DFT results

## Ba$_3$Er$_2$P$_4$S$_{16}$ (Pbcn, #60)
optB86b-vdW results
formation energy from the elements: -1.3 eV atom⁻¹

## Be2(BO3)(OH) (Pbca)
DFT-LDA results
high-frequency relative permittivity: 2.73

## pyrite-type O$_2$Ru
vdW-DF2 results
V/N: 10 Å³ per atom
experimental value: O2Ru (P42/mnm): volume = 10.45 Å³/atom (diffraction)

## Cl$_3$V (R$\bar{3}$, #148)
revPBE+D3 results
magnetic moment: 0.5 μB/atom